Simulation summary

CdI2-type SiS2 by PET-OMAD-S+D3(BJ) (machine-learned potential) => volume 16.8 Å³/atom; vs measured: SiS2 (I-42d): volume 21.34 Å³/atom (diffraction)
FeBe3 (#123), ε_[110] = +0.8%, uniaxial by r²SCAN (remark: not the ground state) => volume 8.6 Å³/atom
Rb4TeSeS4 (#8) by HSE => volume 32.9 Å³/atom
TaW3 (Immm), -1% biaxial strain in the (001) plane by HSE => volume 16.1 Å³/atom
Cd2Pd3Si (R-3m) by PET-MAD-S 1.6 (machine-learned potential) => volume 16.5 Å³/atom
CaAuP (Cmcm) by GGA-PBEsol => volume 20.2 Å³/atom; vs measured: CaAuP (P63/mmc): volume 20.47 Å³/atom (diffraction)
SbP5 (#8) by PET-MAD-S 1.6+D3(BJ) (machine-learned potential) => volume 21.4 Å³/atom
Rb2MgH4 (I4/mmm) by SevenNet-0 (machine-learned potential) => volume 18.1 Å³/atom
PS2 (#5) by rVV10 => volume 23.3 Å³/atom
B3N2P (I-4m2) by PET-MAD-S 1.6 (machine-learned potential) => volume 7.6 Å³/atom
TiMoRu (#129) by SevenNet-l3i5 (machine-learned potential) => volume 15.2 Å³/atom
rock-salt BaO (Fm-3m) by MACE-MPA-0 (machine-learned potential) => volume 21.8 Å³/atom